Calculated properties

With DFT-HSE06, we obtain for LuTi2Ga4 [I4/mmm] (+3.6% uniaxial strain along [001]) (remark: without LO-TO splitting) a highest zone-center phonon frequency of 281 cm⁻¹.

With DFT (LDA), we obtain for AlPSnS [P3m1, no. 156] a shear modulus (Hill average) of 21.42 GPa, a Young's modulus (Hill average) of 53.14 GPa, an elastic constant C11 of 112.0 GPa, an elastic constant C12 of 29.28 GPa and an elastic constant C13 of 18.82 GPa.

With HISS, we obtain for strontium disilicide [P6<sub>3</sub>/mmc, no. 194] a density of states within about 0.2 eV of the Fermi level of 0.220 states/eV per atom.

With PET-OMat-S (machine-learned potential), we obtain for GeTi2SiSb2 [P-4m2] a formation energy of -0.44 eV per atom.

With PET-OMat-S (machine-learned potential), we obtain for ZnHg<sub>2</sub>S<sub>3</sub> [Cc, no. 9] a volume of 24.5 Å³ per atom.

When PtSn2 (Fm-3m) is measured, the volume is 22.25 Å³/atom (diffraction). With DFT-PBEsol, we obtain for fluorite-type PtSn2 [Fm-3m] a volume of 22.5 Å³ per atom.

Calculations on Co<sub>2</sub>PtPdSi<sub>2</sub> [P4mm, no. 99] with PET-OMat-S (machine-learned potential) yield a bulk modulus of 192 GPa.

With DFT-PBEsol, we obtain for Hg<sub>3</sub>SSe<sub>2</sub> [Cmc2<sub>1</sub>, no. 36] a volume of 27.6 Å³ per atom.

Calculations on MoP2 [C2/m] (+3% biaxial strain in the (001) plane) with r2SCAN+D3(BJ) yield a density of states within about 0.2 eV of the Fermi level of 0.291 states/eV per atom, an energy relative to the unstrained cell of 27.23 meV/atom and a mean in-plane stress, positive in tension of 9.419 GPa.

With r2SCAN+SOC, we obtain for Ti5MoC3N3 [P3m1] a formation energy of -1.31 eV per atom.

Calculations on KScGeBr<sub>3</sub>Cl<sub>3</sub> [P1, no. 1] with DFT-PBEsol yield a lowest optical phonon at the zone centre (negative if imaginary) of 25.45 cm⁻¹, a mean electronic relative permittivity of 3.691 and a long-wavelength refractive index (mean over directions) of 1.921.

With DFT-PBEsol, we obtain for TiTa<sub>2</sub>W [P4/mmm, no. 123] an elastic constant C13 of 149.3 GPa, an elastic constant C33 of 252.2 GPa, an elastic constant C44 of 41.20 GPa, a Poisson's ratio (Hill average) of 0.384, a longitudinal speed of sound in a polycrystal of 4.209 km/s and a transverse speed of sound in a polycrystal of 1.829 km/s.

Calculations on Al<sub>2</sub>AsSb [P3m1, no. 156] ((0001) plane strained biaxially by +1%) with r2SCAN+rVV10 yield a volume of 26.3 Å³ per atom.

Calculations on Hg<sub>2</sub>ZnSeTe<sub>2</sub> [I-4m2, no. 119] with PBEsol+D3 yield a volume of 29.4 Å³ per atom.

Calculations on Sn<sub>4</sub>STe<sub>3</sub> [R-3m, no. 166] (+2% uniaxial deformation along [11-20]) with DFT (LDA) yield an energy relative to the unstrained cell of 2.129 meV/atom and a uniaxial stress, positive in tension of 1.205 GPa.

With DFT-r2SCAN, we obtain for K<sub>2</sub>AcScSe<sub>4</sub> [P2/m, no. 10] a static dielectric constant of 17.1.

Calculations on TlMgRhI6 [P312] with DFT-r2SCAN yield a theoretical smallest direct gap of 1.500 eV.

Calculations on RbFeIrAs<sub>2</sub> [I-4m2, no. 119] with DFT-HSE06 yield a theoretical band gap of 0.00 eV.

Calculations on Al<sub>2</sub>SiS [I-42d, no. 122] (-2% uniaxial deformation along [100]) with PBE0 yield a theoretical smallest direct gap of 2.780 eV.

With rVV10, we obtain for RuOF [P3m1, no. 156] a net magnetic moment of 0.32 μB per atom.

With DFT-PBEsol, we obtain for BaCF [C2/m, no. 12] ((001) plane strained biaxially by -1.2%) an energy relative to the unstrained cell of 1.578 meV/atom and a mean in-plane stress, positive in tension of -1.028 GPa.

With DFT-r2SCAN, we obtain for BeMgCd<sub>2</sub>Te<sub>2</sub>Se<sub>2</sub> [Cmm2, no. 35] a volume of 28.0 Å³ per atom.

Experimentally, unstrained BaCO3 (Pnma) has a density of 4.3 g/cm³ (288 K). With DFT-HSE06, we obtain for barium carbonate [R3m, no. 160] ((0001) plane strained biaxially by +0.5%) a lattice constant a of 5.362 Å, a lattice constant c of 9.223 Å, a density of 4.280 g/cm³, a mean distance to the nearest neighbour of 1.577 Å, a shortest distance from Ba to its first shell of neighbours of 2.735 Å and a longest distance from Ba to its first shell of neighbours of 2.882 Å.

Calculations on delta-Pd2Al3 [P-3m1] with optPBE-vdW (remark: without LO-TO splitting) yield a highest zone-center phonon frequency of 320 cm⁻¹.